First-principles data

InBr (No. 63) was studied in r²SCAN, where its average volume per atom equals 32.5 Å³ per atom. Experimentally, it has a volume of 32.67 Å³/atom (diffraction). Within r2SCAN+rVV10, ZrRuSi (P-62m) is found to have a maximum plasma frequency of 6.39 eV and a ratio of the highest to the intermediate plasma energy ħω_p of 3.0.